Calculated properties

* free pair of neutral zirconium and technetium atoms, lowest-energy state found, zero impact parameter, as a function of c.m. collision energy: scalar-relativistic MP2 (remark: not checked against measurements; less sure, as one determinant describes the pair poorly) distance of closest approach r0 at E = 3000 eV 0.4731 angstrom
* wurtzite Al0.75Sc0.25N with 2.08% of the anions replaced by As, no applied stress, one SQS realization with cell contents Al36Sc12N47As: DFT-PBEsol stiffened longitudinal acoustic velocity along c 8.95 km/s
* Si(100)-(2×1) with 0.5 ML NH2 and 0.5 ML H (one of each on every dimer, NH2 all on one side of the row), band of the Hf-Cl stretch of Cl bonded to Hf (mixed with the motion of the slab's own bonds; the lower in wavenumber of 2 such; one mode per cell) at the reacting site after the step N-H* + HfCl4 → N-HfCl3* + HCl, cell area 1.2 nm²: DFT-PBEsol (remark: the product may have lower forms) d_avg of the bonds involved in the stretching mode 2.403 angstrom
* CsCl-type NiAl(110) / C54 TiSi2(001) junction, bottom-to-top sequence, commensurate at 8:5 surface unit cells, largest strain 1.9%, close-packed rows of consecutive crystals misoriented by 24°, indexed with a < b < c: PBEsol + Landauer transport (remark: the same calculation in r2SCAN missed its lab check on sharp joins of pure metals; an idealized interface) specific resistance 2.68 fΩ m², mode-averaged reflection probability of electrons injected from the bottom NiAl electrode 75.9 %, mean R for electrons entering the interface from the upper TiSi2 55.2 %, G/A (Landauer) 0.2444 ×10¹⁵ S/m²
* CHC adlayer on the Sc/Si-terminated ScSi(010) surface (c < a < b), surface cell area 1.16 nm²: optB88-vdW//rev-vdW-DF2 (remark: not checked against measurements; the surface itself rearranges) mean energy of formation per adsorbate from CH4(g) and H2(g) at 7.7 per nm² 3.31 eV
* gas-phase negative ion formation via e⁻ + SiFClBr2 → SiFBr2⁻ + Cl: ωB97M-V//ωB97X-D3(BJ) (remark: not checked against measurements) thermochemical reaction threshold ΔE(0 K) 1.66 eV
* loss of one I atom from adsorbed Al(CH3)I2 to the surface, forming Al(CH3)I* and I*, on Al-terminated CuAl2(001) (θ phase): harmonic transition-state theory on r²SCAN+rVV10//rev-vdW-DF2 (remark: the same calculation in rev-vdW-DF2 missed its lab check on barriers) 200 °C forward rate constant, log10(k/s⁻¹) 10.3, 300 °C forward rate constant, log10(k/s⁻¹) 10.8, 400 °C forward rate constant, log10(k/s⁻¹) 11.1, log₁₀(k_−1/s⁻¹), reverse step, per site with θ = 1 for each reacting adsorbate, T = 300 °C 9.5, reactive sticking coefficient at 300 °C (log10) 0.0
* initially bare cubic TaN(100), after replacing 2.6 N per nm² by 3 F each, 0.77 nm² cell: r²SCAN+rVV10 (remark: from a provisional projection; r2SCAN+rVV10's magnetism here may be an artefact; the starting surface has a lower form) mean ICOHP of the intact Ta–N back bonds before modification, for surface Ta bonded to 1 F of the added atoms -4.10 eV, post-modification mean ICOHP of surviving back bonds to N at surface Ta bonded to 1 added F -3.81 eV
* initially bare TiN(100), after replacing 5.6 N per nm² by 3 F each, 0.71 nm² cell: r²SCAN+rVV10 (remark: a rebuilt layer, which a real surface needn't reach; from a provisional projection) mean ICOHP of the intact Ti–N back bonds before modification, for surface Ti bonded to 1 F of the added atoms -3.11 eV, post-modification mean ICOHP of surviving back bonds to N at surface Ti bonded to 1 added F -3.42 eV
* zinc-blende GaAs (F-43m), O on As's site next to a vacancy of Ga, charge -1, spin 1/2, about Cs symmetry, nucleus: As with 4 Ga at 2.45 to 2.47 Å, 4.16 Å from the atom with the most spin, mean of 2 alike, the lower in isotropic coupling's size of 2 such: PBEsol on HSE06 geometries (remark: the isotropic part lacks core polarization; in a test radical the isotropic part was over 25% off the all-electron value) Fermi contact hyperfine constant of ⁷⁵As 7.29 MHz, ⁷⁵As anisotropic HFCC (A∥ − A_iso)/2 8.12 MHz
* conversion of adsorbed TaF5 and adsorbed AlH3 into adsorbed AlH3F and adsorbed TaF4 on Al-terminated Al3Ta(110): rev-vdW-DF2 Ta-F bond length in the transition state (breaking bond) 2.99 angstrom, F···Al distance in the TS geometry (bond making) 2.51 angstrom, abs(ν_imag) at the TS, rigid slab 115 cm⁻¹, net Bader charge of the adsorbate at the transition state -2.97 e, change in forward activation energy on including zero-point energy -0.04 eV
* Al/Rh-terminated RhAl(110) with adsorbed cyclo-CH2CH2CH2CH2CH2: detailed balance with unit sticking on optB88-vdW//rev-vdW-DF2 (remark: the same calculation in rev-vdW-DF2 missed its lab check on binding energies) log10(k_des/s⁻¹) at 200 °C 9.6, log10(k_des/s⁻¹) at 300 °C 10.7, log10(k_des/s⁻¹) at 400 °C 11.5
* an O vacancy holding one H in amorphous In-Ga-Zn oxide (In:Ga:Zn = 1:1:4): HSE06 (relaxed in HSE06) (remark: a learned potential made the glass; not checked against measurements) standard deviation over sites of the reaction energy per H for filling the vacancy from H2 gas, charge state 0 empty and +1 filled, Fermi level at the CBM 0.21 eV, standard deviation over sites of the reaction energy per H for filling the vacancy from H2 gas, charge state +2 empty and +1 filled, Fermi level at the CBM 0.24 eV
* Sr3Al2Si2 (#71), lattice parameters a < b < c: DFT-r2SCAN a-axis length 4.205 angstrom, lattice constant b 4.850 angstrom, lattice parameter c 19.187 angstrom [experiment: a = 4.07, b = 4.825, c = 18.991 Å (diffraction, on the paper's own axes)]
* C36 NbZn2 (#194), crystal structure from r2SCAN: PBEsol + Boltzmann transport with a constant mean free path (remark: not checked against measurements) three-axis average of the transverse orbital MR at a field-mean free path product of 100 T nm 2.5 %, three-axis average of the transverse orbital MR at a field-mean free path product of 1000 T nm 76 %, ordinary (orbital) longitudinal magnetoresistance averaged over three axes at a field–mean-free-path product of 100 T nm 0.53 %, ordinary (orbital) longitudinal magnetoresistance averaged over three axes at a field–mean-free-path product of 1000 T nm 7.4 %
* HCHO(a) → HCO(a) + H(a) on CoSi2(110)-Co/Si: rev-vdW-DF2 (remark: not checked against measurements) reaction energy for separately adsorbed reactants and products 0.61 eV
* 4H-SiC (P6$_{3}$mc), Er incorporated on the C sublattice, 4H structure, Er displaced from the quasi-cubic C site on relaxation, defect charge +2, 1 unpaired spin, no electron-phonon scattering, orientational average: r²SCAN + T-matrix and Boltzmann transport (remark: this method missed its lab check on dopants that give free carriers; the defect's scattering is probably a little low; leaves out scattering by the defect's spin or reorientation; rough, as it's largely extrapolated to long waves) 300 K lattice thermal conductivity at a defect density of 1E21 cm-3 25.1 W m-1 K-1
* Hf(OiPr)4 adsorbed on bare Co(0001), molecularly adsorbed at 0.68 per nm²: r²SCAN+rVV10 min. d(Hf–Co), adsorbate Hf to surface Co 2.64 angstrom, min. d(O–Co), adsorbate O to surface Co 1.97 angstrom, largest change in d(Hf–O) from the free to the adsorbed molecule 0.280 angstrom, largest change in d(C–O) from the free to the adsorbed molecule 0.049 angstrom, largest change in d(C–H) from the free to the adsorbed molecule 0.016 angstrom
* surface step CH3NH(ads) → CH3(ads) + NH(ads) on CsCl-structured RuSi(110) with mixed Ru/Si termination: optB88-vdW//rev-vdW-DF2 (remark: the same calculation in rev-vdW-DF2 missed its lab check) energy barrier for the surface reaction from the adsorbed initial state 1.77 eV
* H-terminated Si0.5Ge0.5(100)-(2×1) surface with one H per dimer atom, etch step (*Ge)2(*SiH)GeH + HF(g) + H2O(g) → (*Ge)2(*SiH)GeF + H2(g) + H2O(g) (HF replacing H, with H2O as the proton's relay), 1.22 nm² surface cell: transition-state theory on HSE06-D3(BJ)//r²SCAN+rVV10 (remark: r2SCAN+rVV10 missed its lab check on barriers; one random arrangement of the alloy) log10 of the first-order rate constant in s⁻¹ for reaction of the adsorbed reactant at 25 °C -13.0, log10 of the first-order rate constant in s⁻¹ for reaction of the adsorbed reactant at 250 °C -2.0, log10 of the first-order rate constant in s⁻¹ for reaction of the adsorbed reactant at 600 °C 3.8
* vacancy-compensated Ca-doped Pca2₁ HfO2, Ca on 6.25% of cation sites and vacancies on 3.12% of O sites, fully relaxed, one Hf30Ca2O62 SQS, uniform shift-across (SA) switching path through Pbcm, O passing through the cation planes: DFT-PBEsol (remark: the same calculation in r2SCAN+rVV10 missed its lab check; real films switch at far lower fields) intrinsic coercive field from the maximum slope of the switching path, forward 19.4 MV/cm, intrinsic coercive field from max. dE/dP along the path, backward switching 19.4 MV/cm
* amorphous In-Ga-Zn oxide (In:Ga:Zn = 3:1:2), Zn atom (bonded to 5 O at 2.00 to 2.26 Å), defect-free, quenched sample 5: DFT-r2SCAN (remark: such values missed their lab check; a learned potential made the glass) ⁶⁷Zn NQCC (C_Q) -8.2 MHz, ηQ 0.39
* β-Si3N4(0001) passivated by 6.0 NH2 and 6.0 NH per nm², etch step (*N)2(*NH)Si(NH2) + HF(g) + NH3(g) → (*N)2SiF(NH2)···*NH2 + NH3(g) (HF adding across the Si-N back bond (to *NH), with NH3 as the proton's relay), 1.50 nm² surface cell: RPBE//r²SCAN+rVV10 (remark: r2SCAN+rVV10 missed its lab check on barriers; a lower path may exist) Ea from the adsorbed state 1.77 eV, energy of the transition state relative to the isolated reactants 1.14 eV, ETS − E_intermediate for the reverse step 1.11 eV, overall activation energy with desorption included, taken as the largest climb from any state to a later one 1.81 eV
* amorphous indium gallium zinc oxide with an atomic ratio of In:Ga:Zn = 1:2:1, O atom (neighbours Ga at 1.88 Å (which has 4 O), Zn at 1.92 Å (4 O), Zn at 1.95 Å (4 O)), non-defective cell, melt-quench realization 4: LAK ΔSCF on r²SCAN geometries (remark: not checked against measurements; a learned potential made the glass) O 1s XPS binding energy shift vs. the mean over O atoms in the defect-free film -0.26 eV
* Mo(110) with 10.7 × 10¹⁴ Cl atoms/cm² adsorbed onto its 0.5 ML (2×1) phase of threefold-hollow O, removal of one surface atom as MoOCl4(g), 1.12 nm² surface cell: RPBE//r²SCAN+rVV10 (remark: not checked against measurements; a rebuilt layer, which a real surface needn't reach; an upper bound) minimum removal energy over the sites sampled, any ligands coming from the surface 1.03 eV
* elementary step H2O* + * → OH* + H* on NiSi2(111) with Si termination: rev-vdW-DF2 (remark: not checked against measurements) reaction energy for separately adsorbed reactants and products -1.16 eV
* monoclinic zirconia, complex of C replacing O and Ge replacing Zr, q = +2, 3-fold coordinated O site, host O–Zr bond lengths 2.05–2.16 Å: DFT-r2SCAN Bader charge of one Zr atom 3.3 Å from the defect center 2.67 e, Bader charge of one O atom 3.4 Å from the defect center -1.36 e, Bader charge of one Zr atom 3.4 Å from the defect center 2.59 e, Bader charge of one O atom 3.6 Å from the defect center -1.30 e, q_Bader(O) averaged over 2 atoms 3.8 Å from the defect center -1.35 e, Bader charge of one O atom 3.9 Å from the defect center -1.30 e
* electron-induced heterolytic cleavage AlCl(NH3) → Al(NH3)⁺ + Cl⁻ in the gas phase: r²SCAN-D4//ωB97X-D3(BJ) (remark: not checked against measurements) thermochemical reaction threshold ΔE(0 K) 6.65 eV
* the reaction CoH(PF2)(PF3)* → CoH(PF3)* + PF2* on Al/Co-terminated CoAl(110): harmonic transition-state theory on RPBE//rev-vdW-DF2 (remark: may include the slab's own magnetism) 200 °C forward rate constant, log10(k/s⁻¹) 6.3, 300 °C forward rate constant, log10(k/s⁻¹) 7.5, 400 °C forward rate constant, log10(k/s⁻¹) 8.3
* acetic acid adsorbed on hydroxylated monoclinic HfO2(001), with 7.6 bridging OH per nm², coverage 0.95 per nm², intact: RPBE-D3//r²SCAN+rVV10 (remark: not checked against measurements; at best metastable, as a reacted form is lower in r2SCAN+rVV10) energy of adsorption, negative when adsorption is favorable -1.03 eV
* short-circuited Al(111)/wurtzite Al0.67Sc0.33N(0001)/Al(111) capacitor, 12 cation layers, ordered zigzag chains of the minority cation, mismatch taken up by straining the fcc Al, abrupt interfaces, no domain walls: LDA on r²SCAN+rVV10 geometries (remark: the same calculation in r2SCAN+rVV10 missed its lab check; an electrode reconstructed; includes any change in the interface's bonding) ferroelectric modulation of the electron barrier height (polarisation away from minus towards the electrode) -0.16 eV
* gas-phase dissociative ionization e⁻ + nPrOH → C2H5 + CH2OH⁺ + 2 e⁻, parent molecule: 1-propanol: PBE0-D3(BJ)//ωB97X-D3(BJ) thermochemical reaction threshold ΔE(0 K) 11.12 eV